Simulation summary

## Zn6SeTe5 (space group Pmm2, no. 25)
DFT-HSE06 results
ΔEf: -0.65 eV per atom

## VWN (space group Imma, no. 74)
DFT-PBEsol results
remark: without LO-TO splitting
top zone-centre optical mode: 663 cm⁻¹

## CaRuNiGa2 (space group I-4m2)
DFT-HSE06 results
elastic constant C33: 127.2 GPa
elastic constant C44: 35.77 GPa
Voigt-Reuss-Hill Poisson ratio ν_VRH: 0.285
longitudinal acoustic velocity (polycrystalline average): 4.745 km/s
transverse sound velocity vt of the polycrystalline aggregate: 2.601 km/s
θD^el: 331.4 K

## ScAl4N5 (space group I-4m2)
DFT-r2SCAN results
ΔEf: -1.60 eV per atom

## AlBNP (space group P3m1, no. 156), -1% uniaxial strain along [1-100]
DFT-HSE06 results
calculated smallest valence-to-conduction band gap at the same k-point: 2.232 eV

## CaZnOTe (space group P63mc, no. 186)
DFT-PBEsol results
mean atomic volume: 20.9 Å^3/atom

## La2TeSeHF (space group Imm2, no. 44)
DSH results
calculated band-gap energy: 2.21 eV

## β-ZrMo2O8, +2% uniaxial strain along [100]
DFT-PBEsol results
strain energy: 1.389 meV/atom
longitudinal stress in uniaxial tension (+) or compression (−): 1.754 GPa

## BaGaAlSe4 (space group P4/nbm, no. 125), +0.75% biaxial strain in the (001) plane
MACE-MPA-0 (machine-learned potential) results
remark: without LO-TO splitting
top zone-centre optical mode: 369 cm⁻¹

## LaHgAsO (space group P4/nmm, no. 129)
DFT-PBEsol results
ΔEf: -1.70 eV per atom

## Ta2Mo3Ni (space group R-3m)
DFT-HSE06 results
ΔEf: 0.04 eV per atom

## BaMg3Te4 (space group P4/mmm, no. 123)
rev-vdW-DF2 results
ΔEf: -0.86 eV per atom

## VFe4AlSi2 (space group R-3m, no. 166), -2.25% biaxial strain in the (10-10) plane, other dimensions held
SevenNet-l3i5 (machine-learned potential) results
remark: without LO-TO splitting
top zone-centre optical mode: 386 cm⁻¹

## In3AlSb2As2 (space group C2, no. 5)
HSEsol+SOC results
mean atomic volume: 29.2 Å^3/atom

## Mg2TeO5 (space group Cmcm, no. 63)
GAM results
mean atomic volume: 12.5 Å^3/atom

## NbCoGa2 (space group P4/mmm), on the lattice of VCoGa2
DFT-HSE06 results
DOS near EF (about ±0.2 eV): 0.244 states/eV per atom
spin polarization near EF: -16.88 %
max. atomic spin moment ms: 1.132 μB

## Mg2CdHgS2Se2 (space group Pmm2, no. 25), +3% biaxial strain in the (010) plane, other dimensions held
DFT-r2SCAN results
remark: without LO-TO splitting
top zone-centre optical mode: 294 cm⁻¹

## InBNP (space group R3m, no. 160), at 15 GPa
HSEsol results
calculated smallest valence-to-conduction band gap at the same k-point: 1.111 eV

## RbYTe2 (space group R3m, no. 160)
TASK results
calculated band-gap energy: 2.57 eV

## Zr2AuAg (space group Pmmm, no. 47), on the lattice of Zr2AuZn
HISS+SOC results
calculated band-gap energy: 0.00 eV

## rock-salt MgSe
r2SCAN+D4 results
average high-frequency dielectric constant: 5.758
orientationally averaged refractive index in the long-wavelength limit: 2.400
linear birefringence (e-ray index minus o-ray index): 0.000
expt.: electronic permittivity = 5.95 (rock-salt), refractive index = 2.44 (rock salt, at 589 nm)

## Ca4RuIr3Ga2Si2 (space group Fmm2, no. 42)
r2SCAN+rVV10 results
remark: doubtful: it includes the strain energy of another functional's geometry
ΔEf: -0.73 eV per atom

## MgZnPbSnS4 (space group P2/m, no. 10), -1.2% uniaxial strain along [010]
DFT-r2SCAN results
strain energy: 0.658 meV/atom
longitudinal stress in uniaxial tension (+) or compression (−): -0.843 GPa

## W2GaC (space group P63/mmc, no. 194), at 6 GPa
DFT-HSE06 results
remark: without LO-TO splitting
top zone-centre optical mode: 683 cm⁻¹

## CrB-type MoB, +1% biaxial strain in the (010) plane, other dimensions held
DFT-HSE06 results
remark: without LO-TO splitting
top zone-centre optical mode: 661 cm⁻¹

## TiO2 (space group Pna21, no. 33), +2% uniaxial strain along [010], other dimensions held
DFT-PBEsol results
remark: without LO-TO splitting
top zone-centre optical mode: 966 cm⁻¹
expt.: unstrained TiO2 (P42/mnm): highest zone-centre phonon = 828 cm⁻¹ (300 K, polarised Raman)

## rock-salt ZrN (space group Fm-3m), +2.4% uniaxial strain along [001]
HSEsol results
calculated band-gap energy: 0.00 eV
expt.: unstrained ZrN (Fm-3m): band gap = 0 eV (a metal, no gap)

## Au2In2BiSb (space group R3m)
SevenNet-l3i5 (machine-learned potential) results
mean atomic volume: 26.7 Å^3/atom

## SrPt2Cd3 (space group P6/mmm, no. 191)
DFT-HSE06 results
mean atomic volume: 22.3 Å^3/atom

## TaV2C2 (space group Immm, no. 71)
DFT-PBEsol results
compression modulus: 244 GPa

## BaSrAgBi (space group F-43m, no. 216), at 4 GPa
DFT-PBEsol results
mean atomic volume: 30.1 Å^3/atom

## SrCoO6I (space group P312, no. 149)
PBEsol+U results
effective mass of electrons: 0.76 m_e